{"formula": "rutile TiO2", "case": "point defect Hf_Ti, 1-in-8 replacement", "xc": "PBE", "calculated widest band gap in the vicinity of the Fermi level [eV]": 1.930, "calculated occupied-unoccupied gap [eV]": 1.930, "measured": "undoped TiO2 (rutile, P42/mnm): band gap = 3.05 eV (crystalline)"}
{"formula": "trigonal Cd2PI", "sg": "P3m1", "case": "neutral point defect V_P, 36-site supercell", "xc": "revTPSS", "remark": "doubtful: the moment doesn't fit the electron count, so bands are partly filled on this k-mesh", "calculated widest band gap in the vicinity of the Fermi level [eV]": 0.856, "calculated occupied-unoccupied gap [eV]": 0.000}
{"formula": "CdTe", "sg": "P3m1", "xc": "revPBE+D3(BJ)", "calculated widest band gap in the vicinity of the Fermi level [eV]": 0.852, "calculated occupied-unoccupied gap [eV]": 0.852, "measured": "CdTe (F-43m): band gap = 1.4 eV (298 K, direct)"}
{"formula": "rhombohedral BiSbSe2Te", "sg": "R3m", "xc": "r2SCAN+rVV10", "calculated widest band gap in the vicinity of the Fermi level [eV]": 0.789, "calculated occupied-unoccupied gap [eV]": 0.789, "measured": "BiSbSe2Te (phase not stated): band gap = 0.3 eV (single crystal, approximate, bulk gap of topological insulator)"}
{"formula": "orthorhombic PbAl2S4", "sg": "Cccm", "case": "neutral point defect F_i, 28-site supercell", "xc": "PBEsol", "calculated widest band gap in the vicinity of the Fermi level [eV]": 2.449, "calculated occupied-unoccupied gap [eV]": 0.000}
{"formula": "calcite-type NiCO3", "xc": "PW91", "remark": "not the ground state", "calculated widest band gap in the vicinity of the Fermi level [eV]": 1.473, "calculated occupied-unoccupied gap [eV]": 1.037}
{"formula": "K4I3Cl", "sg": "Pm-3m", "case": "neutral K interstitial, 32-atom cell", "xc": "RPBE", "calculated widest band gap in the vicinity of the Fermi level [eV]": 4.195, "calculated occupied-unoccupied gap [eV]": 0.000}
{"formula": "In2GaAlO6", "sg": "R3", "xc": "PBE", "calculated widest band gap in the vicinity of the Fermi level [eV]": 1.855, "calculated occupied-unoccupied gap [eV]": 1.855}
{"formula": "trigonal Sn2BrI3", "sg": "P3m1", "case": "neutral point defect V_Sn (next to 6 I), 24-site supercell", "xc": "PBE+D3(BJ)", "remark": "doubtful: the moment doesn't fit the electron count, so bands are partly filled on this k-mesh", "calculated widest band gap in the vicinity of the Fermi level [eV]": 1.657, "calculated occupied-unoccupied gap [eV]": 0.000}
{"formula": "trigonal Cd4GeSiO8", "sg": "P3m1", "case": "point defect F_O (site 3 of 4), dopant: F, 12.5%", "xc": "PBE", "calculated widest band gap in the vicinity of the Fermi level [eV]": 0.719, "calculated occupied-unoccupied gap [eV]": 0.000}
{"formula": "monoclinic VSeO4", "sg": "P21/c", "case": "point defect Cl_O (next to 1 Se and 1 V), dopant: Cl, 6.25%", "xc": "PBE", "calculated widest band gap in the vicinity of the Fermi level [eV]": 0.736, "calculated occupied-unoccupied gap [eV]": 0.000}
{"formula": "KCrP2S7", "sg": "C2", "xc": "HSE03", "remark": "doubtful: the step to a band edge, which was taken from another method's bands, may not hold here", "calculated widest band gap in the vicinity of the Fermi level [eV]": 2.479, "calculated occupied-unoccupied gap [eV]": 2.479}
{"formula": "thortveitite-type In2Si2O7", "xc": "r2SCAN+D3(BJ)", "calculated widest band gap in the vicinity of the Fermi level [eV]": 3.570, "calculated occupied-unoccupied gap [eV]": 3.570}
{"formula": "tetragonal ZrSeF2", "sg": "P4/mmm", "case": "point defect Ti_Zr, 1-in-8 replacement", "xc": "HSE06", "calculated widest band gap in the vicinity of the Fermi level [eV]": 0.875, "calculated occupied-unoccupied gap [eV]": 0.875}
{"formula": "rhombohedral MnO", "sg": "R-3m", "case": "neutral point defect V_O, 28-site supercell", "xc": "PBEsol", "calculated widest band gap in the vicinity of the Fermi level [eV]": 0.407, "calculated occupied-unoccupied gap [eV]": 0.407, "measured": "undoped MnO (Fm-3m): band gap = 3.6 eV (298 K)"}
{"formula": "tetragonal scheelite BiVO4", "case": "point defect Cl_O, dopant: Cl, 12.5%", "xc": "PBEsol", "calculated widest band gap in the vicinity of the Fermi level [eV]": 1.999, "calculated occupied-unoccupied gap [eV]": 0.220}
{"formula": "monoclinic Li4H3O3Br", "sg": "P21/m", "case": "point defect Co_Li (site 1 of 3), dopant: Co, 12.5%", "xc": "SCAN", "calculated widest band gap in the vicinity of the Fermi level [eV]": 2.490, "calculated occupied-unoccupied gap [eV]": 0.676}
{"formula": "tetragonal Ga3AlP4", "sg": "P-4m2", "case": "point defect Sb_P (next to 4 Ga), 1-in-16 replacement", "xc": "HSE06@PBE", "calculated widest band gap in the vicinity of the Fermi level [eV]": 1.940, "calculated occupied-unoccupied gap [eV]": 1.940}
{"formula": "trigonal Sn2PtS6", "sg": "P-3m1", "case": "neutral point defect S_Sn, 36-site supercell", "xc": "PBE+D3(BJ)", "calculated widest band gap in the vicinity of the Fermi level [eV]": 0.610, "calculated occupied-unoccupied gap [eV]": 0.610}
{"formula": "triclinic SiCO4", "sg": "P1", "xc": "HSE06@PBE", "calculated widest band gap in the vicinity of the Fermi level [eV]": 8.347, "calculated occupied-unoccupied gap [eV]": 8.347}
{"formula": "orthorhombic Ta2O5", "sg": "Cmmm", "case": "point defect Cl_O (site 3 of 3), 1-in-20 replacement", "xc": "LDA", "calculated widest band gap in the vicinity of the Fermi level [eV]": 2.228, "calculated occupied-unoccupied gap [eV]": 0.000, "measured": "undoped Ta2O5 (phase not stated): band gap = 3.9 eV"}
{"formula": "monoclinic SnSi3O8", "sg": "P2/m", "case": "point defect Sb_Si (site 2 of 2), 1-in-12 replacement", "xc": "PBE", "calculated widest band gap in the vicinity of the Fermi level [eV]": 1.879, "calculated occupied-unoccupied gap [eV]": 0.000}
{"formula": "rhombohedral GeBi2Te4", "sg": "R3m", "xc": "HSE06@PBE", "calculated widest band gap in the vicinity of the Fermi level [eV]": 0.345, "calculated occupied-unoccupied gap [eV]": 0.345, "measured": "GeBi2Te4 (R-3m): band gap = 0.2 eV"}
{"formula": "monoclinic Ge9Si5", "sg": "Cm", "xc": "PBEsol", "remark": "doubtful", "calculated widest band gap in the vicinity of the Fermi level [eV]": 0.490, "calculated occupied-unoccupied gap [eV]": 0.490}
{"formula": "monoclinic Bi2Te2Se", "sg": "P2/m", "xc": "LDA", "calculated widest band gap in the vicinity of the Fermi level [eV]": 0.219, "calculated occupied-unoccupied gap [eV]": 0.219, "measured": "Bi2Te2Se (R-3m): band gap = 0.29 eV (maximum of Bi2Te3-Bi2Se3 alloy series, near this composition)"}
{"formula": "RbAuIBr2", "sg": "P-1", "case": "neutral Rb interstitial, 30-atom cell", "xc": "revTPSS", "calculated widest band gap in the vicinity of the Fermi level [eV]": 1.124, "calculated occupied-unoccupied gap [eV]": 0.000}
{"formula": "monoclinic GeSi6", "sg": "Cm", "case": "point defect As_Ge (site 2 of 2), 1-in-6 replacement", "xc": "GFN1-xTB (tight binding)", "calculated widest band gap in the vicinity of the Fermi level [eV]": 0.413, "calculated occupied-unoccupied gap [eV]": 0.000}
{"formula": "monoclinic SiGe3S8", "sg": "C2", "case": "neutral point defect V_S (site 3 of 4), 24-site supercell", "xc": "HSE06@PBE", "calculated widest band gap in the vicinity of the Fermi level [eV]": 2.046, "calculated occupied-unoccupied gap [eV]": 2.046}
{"formula": "monoclinic Na3ScCl6", "sg": "P21/c", "case": "point defect Zr_Sc, 1-in-4 replacement", "xc": "r2SCANh", "calculated widest band gap in the vicinity of the Fermi level [eV]": 4.011, "calculated occupied-unoccupied gap [eV]": 1.382, "total spin moment ms of the cell [μB]": 1, "maximum atom-resolved spin moment [μB]": 0.721}
{"formula": "monoclinic GeSiO4", "sg": "P21", "case": "neutral point defect V_O (site 2 of 4), 24-site supercell", "xc": "PBEsol+D3(BJ)", "calculated widest band gap in the vicinity of the Fermi level [eV]": 3.808, "calculated occupied-unoccupied gap [eV]": 3.808}
{"formula": "rhombohedral GaAlO3", "sg": "R-3", "case": "neutral point defect Al_Ga, 40-site supercell", "xc": "MS2", "calculated widest band gap in the vicinity of the Fermi level [eV]": 4.488, "calculated occupied-unoccupied gap [eV]": 4.488, "measured": "GaAlO3 (alloy, R-3c): band gap = 6.45 eV (film, XPS energy-loss onset)"}
{"formula": "wulfenite (PbMoO4)", "sg": "I41/a", "case": "W substituting for Mo, 1 in 4", "xc": "PBEsol", "calculated widest band gap in the vicinity of the Fermi level [eV]": 2.597, "calculated occupied-unoccupied gap [eV]": 2.597}